Simulation summary

KO6Si2Y in I-42m by MACE-MPA-0+D3(BJ) (machine-learned potential) → ΔEf -2.86 eV atom⁻¹
TaW3S4Se4 in P3m1 by PBE+D3(BJ) → lattice parameter a 3.253 Å, lattice constant c 24.80 Å, ρ 8.597 g cm⁻³, nearest-neighbor distance averaged over all atoms 2.466 Å
AsBGaN in P-6m2, pressurized to 1 GPa by HSE06@PBE → calculated VBM–CBM gap 1.06 eV
Rb2NiTe2 in Immm by DFT-PBE (remark: doubtful) → orientationally averaged effective hole mass (harmonic average) 2.914 m0
MgZnO2 in Cmmm, -0.8% biaxial strain in the (001) plane by PET-OMAD-S (machine-learned potential) (remark: without LO-TO splitting) → top zone-centre optical mode 594 cm-1
perovskite RbMnF3 in Pm-3m by RPBE → largest atomic spin magnetic moment 4.509 Bohr magnetons
Co3Cu3NiZn in P-6m2 by MACE-MPA-0 (machine-learned potential) → lowest q = 0 optical phonon frequency ν_opt (minus sign if imaginary) 84.54 cm-1
BaFPZn in P4/nmm by PET-MAD-S 1.6+D3(BJ) (machine-learned potential) → volume per atom 19.9 Å^3/atom; vs observed: volume = 20.42 Å³/atom (293 K, diffraction)
InO3W in Pm-3m, [001] axis strained uniaxially by +0.75% by PET-OMat-S (machine-learned potential) → strain energy per atom 0.568 meV/atom, σ_uniaxial (tensile > 0) 1.768 GPa
TiSi (titanium monosilicide) in Cmmm, under biaxial strain of +1% in the (010) plane by DFT-PBE → N(E) within ~0.2 eV of EF 0.528 states/eV per atom, avg. Fermi velocity vF 4.520 10⁵ m/s, strain energy per atom 1.345 meV/atom, avg. in-plane stress (+ = tension) 1.675 GPa
LaScO3 (lanthanum scandium oxide) in P3m1, constrained to the LaYO3 lattice by TPSS → calculated direct band gap 3.676 eV; vs observed: unstrained LaScO3 (Pnma): band gap = 6.0 eV (onset of optical conductivity)
Li2NiO2 in Immm by DFT-PBEsol → GH 54.16 GPa, Young's modulus (Voigt–Reuss–Hill average) 138.8 GPa, νH 0.281, vL (polycrystal) 6.847 km/s, isotropic aggregate VS 3.779 km/s
ScB3N4 in Cm by DFT-r2SCAN → ⟨dNN⟩ (B site, 4-fold coordination) 1.698 Å
CoNi2Cu2 in R-3m by DFT-PBEsol → volume per atom 10.7 Å^3/atom
Al2PAs in P-4m2, +5.4% shear strain between [100] and [001] by GFN1-xTB (tight binding) (remark: without LO-TO splitting) → top zone-centre optical mode 393 cm-1
Y3In2BN6 in P4mm by PET-OMAD-S (machine-learned potential) → ΔEf -0.62 eV atom⁻¹
Ruddlesden-Popper Ba2O4Zr in I4/mmm, [110] axis strained uniaxially by -3% by DFT-PBE → volume per atom 17.1 Å^3/atom; vs observed: unstrained Ba2O4Zr (I4/mmm): volume = 17.16 Å³/atom (diffraction)
Ba3Al2Si2 in Immm by DFT (LDA) → N(E) within ~0.2 eV of EF 0.483 states/eV per atom
Mg2Pt in P6222 by DFT-PBE → N(E) within ~0.4 eV of EF 0.350 states/eV per atom
MoSSe in P-6m2, under biaxial strain of +1% in the (0001) plane by PBE+D3(BJ) → strain perpendicular to the (0001) plane -0.359 %
S3Se3Sn8Te2 in Pm, [100] axis strained uniaxially by -3% by rev-vdW-DF2 → maximum distance from Se to its first-shell neighbors 2.854 Å, strain averaged over the two transverse directions 0.916 %
NiTiO3 in R3c, -2% biaxial strain in the (0001) plane by DFT-PBE → total magnetic moment per atom 0.00 Bohr magnetons per atom; vs observed: unstrained NiTiO3 (R-3): saturation moment per atom = 0.446 μB (in a saturating field, 1.5 K, pulsed-field magnetisation)
GeNiPdSi in Pm, [100] axis strained uniaxially by +1.6% by DFT-r2SCAN → N(E) within ~0.2 eV of EF 0.296 states/eV per atom
Cu5In3O4 in Cm by DFT-r2SCAN (remark: doubtful: it includes the strain energy of another functional's geometry) → ΔEf -0.53 eV atom⁻¹
AlB4V in Pmmm by DFT-PBE → ρ 4.148 g cm⁻³, nearest-neighbor distance averaged over all atoms 1.927 Å, lattice parameter a 2.981 Å, lattice parameter b 3.131 Å, lattice constant c 5.196 Å, ⟨dNN⟩ (V site, 12-fold coordination) 2.331 Å
AsCoRh in Pnma, uniaxial strain ∥ [010]: +3.6%, transverse dimensions constant by DFT-PBEsol (remark: doubtful: it includes the strain energy of another functional's geometry) → strain energy per atom 31.10 meV/atom
Ru2HgSi in P4/mmm, -2.4% uniaxial strain along [110] by LAK → N(E) within ~0.2 eV of EF 0.957 states/eV per atom, avg. Fermi velocity vF 3.438 10⁵ m/s
CGaPr3 in Pm-3m by SevenNet-l3i5 (machine-learned potential) → volume per atom 27.0 Å^3/atom
NaMgSb in P4/nmm, -1.2% biaxial strain in the (001) plane by DFT-PBE (remark: without LO-TO splitting) → top zone-centre optical mode 279 cm-1
AlAsIn3P3 in Amm2 by DFT-PBEsol → relative energy vs. Cm ordering 0.721 meV/atom
CaAgCoAs2 in I-4m2 by DFT-PBEsol (remark: not the ground state) → volume per atom 18.1 Å^3/atom
AlCu2InSe4 in I-4 by DFT (LDA) → ΔEf -0.51 eV atom⁻¹